DFT results

At the PET-MAD-S 1.6 (machine-learned potential) level, Cs2PdAuF6 (Fm-3m) shows an atomic volume of 17.7 Å^3/atom. According to DFT-LDA, ordered W0.5Mo0.5Al5 (P312) (at a pressure of 4 GPa) has an atomic volume of 14.5 Å^3/atom. At the PBE+D3(BJ) level, zinc-blende cadmium monosulfide (F-43m) shows an atomic volume of 25.1 Å^3/atom. Experimentally, CdS (F-43m) has a volume of 24.81 Å³/atom (diffraction). At the PET-OMat-S (machine-learned potential) level, Cr3MnGaIn (P4mm) shows an atomic volume of 13.5 Å^3/atom. At the SevenNet-0 (machine-learned potential) level, Hf3V2N5 (R-3m) (+3% biaxial strain in the (0001) plane) shows an atomic volume of 10.9 Å^3/atom. At the MACE-MPA-0 (machine-learned potential) level, ordered Ta1.5Nb1.5Sn (R32) shows an atomic volume of 18.7 Å^3/atom. According to DFT (PBE), cubic barium difluoride (Fm-3m) has an atomic volume of 20.6 Å^3/atom. In experiments on it, the volume is 19.86 Å³/atom (diffraction). According to DFT (PBEsol), MgAg2SiTe4 (Ama2) has an atomic volume of 30.5 Å^3/atom. At the MACE-MPA-0 (machine-learned potential) level, Ga3Al2Sb5 (R3m) shows an atomic volume of 29.8 Å^3/atom. At the DFT (PBE) level, Tb3Fe4Si4 (Immm) shows an atomic volume of 16.5 Å^3/atom. At the DFT (PBEsol) level, VN (vanadium(III) nitride) (Fm-3m) (at a pressure of 10 GPa) shows an atomic volume of 8.2 Å^3/atom. Experiment gives VN (Fm-3m) at ambient pressure a volume of 8.82 Å³/atom (293 K, diffraction). At the DFT (PBEsol) level, HfNbVMoO8 (Pmmm) shows an atomic volume of 11.3 Å^3/atom. At the PET-OMat-S (machine-learned potential) level, Hf3Zr2C5 (C2/m) (+0.8% uniaxial strain along [001]) shows an atomic volume of 12.8 Å^3/atom. At the PET-OMat-S (machine-learned potential) level, ordered Sn0.25Si0.75O2 (Cmmm) (+2% isotropic strain within the (001) plane) shows an atomic volume of 9.4 Å^3/atom. At the DFT (PBEsol) level, BaSrTiPbO6 (F-43m) shows an atomic volume of 13.7 Å^3/atom. At the r2SCAN meta-GGA level, ordered W0.75Mo0.25Ge0.25Si1.75 (Cm) (+2.4% isotropic strain within the (001) plane) shows an atomic volume of 14.2 Å^3/atom. According to r²SCAN+D3(BJ), Sb2Te3 (diantimony tritelluride) (R-3m) has an atomic volume of 32.5 Å^3/atom. Measurements on it find a volume of 31.24 Å³/atom (diffraction). According to PET-MAD-S 1.6 (machine-learned potential), Sb2O3 (antimony sesquioxide) (P-3m1) (at a pressure of 3 GPa) has an atomic volume of 13.8 Å^3/atom. Experimentally, Sb2O3 (Fd-3m) at ambient pressure has a volume of 17.10 Å³/atom (diffraction). According to DFT (PBEsol), spinel cadmium dichromium tetraoxide (Fd-3m) (ferromagnetic (001) planes stacked antiferromagnetically) has an atomic volume of 11.2 Å^3/atom. In the lab, CdCr2O4 (Fd-3m) shows a volume of 11.34 Å³/atom (diffraction). According to PET-MAD-S 1.6 (machine-learned potential), Cd2SiGeO6 (R3) has an atomic volume of 10.8 Å^3/atom. According to rev-vdW-DF2, Sn2OF2 (C2/m) (-1% isotropic strain within the (001) plane) has an atomic volume of 18.4 Å^3/atom. When unstrained Sn2OF2 (C2/m) is measured, the volume is 18.87 Å³/atom (diffraction). At the MACE-MPA-0 (machine-learned potential) level, ordered Cd0.25Zn0.75S (R3m) shows an atomic volume of 21.6 Å^3/atom. At the SevenNet-0 (machine-learned potential) level, Te2SO9 (Cmmm) shows an atomic volume of 13.5 Å^3/atom. At the PET-MAD-S 1.6 (machine-learned potential) level, MgSeO4 (Cmcm) (-1.5% biaxial strain in the (001) plane) shows an atomic volume of 11.9 Å^3/atom.